Calculated properties

Task: estimate the BLYP result for O3-RhNaO₂ (ε_biaxial = +0.75%, strain plane (0001)).
Answer: calculated widest gap near the Fermi level 1.296 eV and calculated gap between filled and empty levels 1.296 eV
Experimentally, unstrained RhNaO2 (R-3m) has a band gap of 1.8 eV (298 K, UV-vis diffuse reflectance).

Q: What does HSE06@PBE give for NbYO₄ in P2/c?
A: The calculated widest gap near the Fermi level is 5.404 eV and the calculated gap between filled and empty levels is 5.404 eV.
Experiment gives NbYO4 (C2/c) a band gap of 4.4 eV (transmittance).

Q: What does HSEsol give for neutral antisite Cd on the Zn sublattice (Cd(Zn)) in ordered Cd₀.₅Zn₀.₅S in P6₃mc (supercell of 32 atoms)?
A: The calculated widest gap near the Fermi level is 2.291 eV and the calculated gap between filled and empty levels is 2.291 eV.

Q: What does DFT (PBEsol) give for Sb substituting for Ge (site 2 of 5) in Ge5SiN8 in Pm (1 in 10) (remark: doubtful)?
A: The calculated widest gap near the Fermi level is 1.473 eV.

Task: estimate the MS2 result for ordered Si₀.₅Ge₀.₅ in P6₃mc.
Answer: calculated widest gap near the Fermi level 0.664 eV and calculated gap between filled and empty levels 0.664 eV
As measured, Si0.5Ge0.5 (alloy, amorphous) has an optical gap of 1.43 eV (film, hydrogenated a-Si,Ge:H, about 50 at.% Ge, magnetron sputtered, Tauc plot).

Q: What does DFT (PBEsol) give for ScIn5N6 in R3?
A: The calculated widest gap near the Fermi level is 0.605 eV and the calculated gap between filled and empty levels is 0.605 eV.

Q: What does DFT (r2SCAN) give for a neutral Hf monovacancy (V(Hf)) (site 2 of 2) in Hf₂GeSiO₈ in I4̄m2 (supercell of 48 atoms)?
A: The calculated widest gap near the Fermi level is 5.004 eV and the calculated gap between filled and empty levels is 0.000 eV.

Task: estimate the AM05 result for a vanadium-for-Se substitution in MgSeO₄ in Cmcm (1 in every 6 substituted).
Answer: calculated widest gap near the Fermi level 2.869 eV and calculated gap between filled and empty levels 0.000 eV

Q: What does hybrid DFT (HSE06) give for Zn substituting for Al (site 1 of 2) in YScAl2N4 in P2/m (1 in 8)?
A: The calculated widest gap near the Fermi level is 1.791 eV and the calculated gap between filled and empty levels is 0.000 eV.

Task: estimate the DFT (PBEsol) result for GaLaSrO₄ in I4mm.
Answer: calculated widest gap near the Fermi level 3.278 eV and calculated gap between filled and empty levels 3.278 eV

Q: What does HSE06@PBE give for a neutral O interstitial in MoWO6 in P4mm (32-atom cell)?
A: The calculated widest gap near the Fermi level is 2.330 eV, the calculated gap between filled and empty levels is 2.330 eV, the net spin moment of the cell is 2 μB and the largest spin moment on one atom is 1.049 μB.

Q: What does HSE06@PBE give for a neutral O monovacancy (V(O)) (next to 3 Ga and 1 Zn) in Ga₄ZnMgO₈ in F4̄3m (supercell of 28 atoms)?
A: The calculated widest gap near the Fermi level is 2.128 eV and the calculated gap between filled and empty levels is 2.128 eV.
In the lab, undoped Zn0.5Mg0.5Ga2O4 (alloy, spinel, Fd-3m) shows an optical gap of 4.75 eV (single crystal, optical absorption).

Task: estimate the LAK result for a neutral Ni monovacancy (V(Ni)) in Ni₂CaO₄ in C2/c (supercell of 28 atoms).
Answer: calculated widest gap near the Fermi level 0.464 eV and calculated gap between filled and empty levels 0.464 eV

Q: What does DFT (PBE) give for a neutral O monovacancy (V(O)) in CdO in Imm2 (biaxially strained by -1% in the (110) plane, cell of 32 atoms)?
A: The calculated widest gap near the Fermi level is 1.198 eV and the calculated gap between filled and empty levels is 1.198 eV.
In the lab, undoped CdO (Fm-3m) shows an optical gap of 2.5 eV.

Task: estimate the r2SCAN+D4 result for a neutral P interstitial in Ga7P4As3 in R3 (42-atom cell).
Answer: calculated widest gap near the Fermi level 1.101 eV and calculated gap between filled and empty levels 0.000 eV

Q: What does PBEsol0 give for a Co-for-Li substitution (Co(Li)) in LiH in Fm3̄m (1 in every 27 substituted)?
A: The calculated widest gap near the Fermi level is 2.895 eV, the calculated gap between filled and empty levels is 2.895 eV, the net spin moment of the cell is 2 μB and the largest spin moment on one atom is 1.716 μB.